{"compound": "CaZnAl", "space_group": "C2/m", "method": "PBEsol", "remark": "without LO-TO splitting", "highest phonon wavenumber at q = 0 (without LO–TO splitting) [1/cm]": 287}
{"compound": "RbB3S5", "space_group": "P1", "method": "MACE-MPA-0 (machine-learned potential)", "remark": "without LO-TO splitting", "highest phonon wavenumber at q = 0 (without LO–TO splitting) [1/cm]": 856}
{"compound": "NiCu2In4", "space_group": "R-3m", "system": "biaxial ε∥ = +1%, (0001) plane", "method": "AM05", "V/N [A^3/atom]": 19.2}
{"compound": "Ti3Nb3C4Si2", "space_group": "P3m1", "method": "PET-OMAD-S (machine-learned potential)", "G_Hill [GPa]": 118.0, "Hill-averaged Young's modulus [GPa]": 294.5, "stiffness matrix element C11 [GPa]": 315.9, "stiffness matrix element C12 [GPa]": 111.0, "stiffness matrix element C13 [GPa]": 144.8, "stiffness matrix element C33 [GPa]": 319.1}
{"compound": "CdMg2S2Se", "space_group": "R3m", "system": "P = 8 GPa", "method": "PBEsol", "lowest Γ-point phonon frequency excluding acoustic modes (imaginary reported as negative) [1/cm]": 20.69}
{"compound": "TiSe", "space_group": "P63/mmc", "system": "ε_[0001] = -0.5%, uniaxial", "method": "HSE06", "V/N [A^3/atom]": 16.6, "experimental value": "unstrained TiSe (P63/mmc): volume = 17.06 Å³/atom (diffraction)"}
{"compound": "Bi2SnSe5", "space_group": "P1", "method": "optB88-vdW", "average electron effective mass [m_e]": 0.51}
{"compound": "Ge5Sn", "space_group": "I-4m2", "method": "PET-OMAD-S (machine-learned potential)", "V/N [A^3/atom]": 24.7}
{"compound": "PtAl4Si", "space_group": "R-3m", "method": "revTPSS", "N(E) within ~0.2 eV of EF [states/eV per atom]": 0.299}
{"compound": "Ru2AgCu3", "space_group": "Amm2", "system": "P = 6 GPa", "method": "HSE06", "V/N [A^3/atom]": 13.1}
{"compound": "ordered Cd0.5Hg0.5S", "space_group": "R3m", "method": "LDA", "V/N [A^3/atom]": 24.4}
{"compound": "TiMo3", "space_group": "Fm-3m", "method": "r2SCAN", "N(E) within ~0.2 eV of EF [states/eV per atom]": 0.782, "Fermi velocity averaged over the Fermi surface [10⁵ m/s]": 5.700, "direction-averaged Drude plasma frequency [eV]": 7.425, "⟨ρλ⟩ (orientational average) [10⁻¹⁶ Ω m²]": 6.456, "relative energy E_rel (reference: Immm structure) [meV atom⁻¹]": 31.52}
{"compound": "Ir2CuZn", "space_group": "P4mm", "system": "-1.5% uniaxial strain along [100]", "method": "r2SCAN+rVV10", "V/N [A^3/atom]": 13.2}
{"compound": "CoSb3 skutterudite", "method": "HSE06", "computed energy gap [eV]": 0.68, "experimental value": "band gap = 0.04 eV (from Shubnikov-de Haas data, p-type)"}
{"compound": "RbCdIrBr4Cl2", "space_group": "C2", "method": "PBEsol", "enthalpy of formation [eV per atom]": -0.99}
{"compound": "CsAg2YCl6", "space_group": "R-3", "method": "SevenNet-l3i5 (machine-learned potential)", "remark": "without LO-TO splitting", "highest phonon wavenumber at q = 0 (without LO–TO splitting) [1/cm]": 242}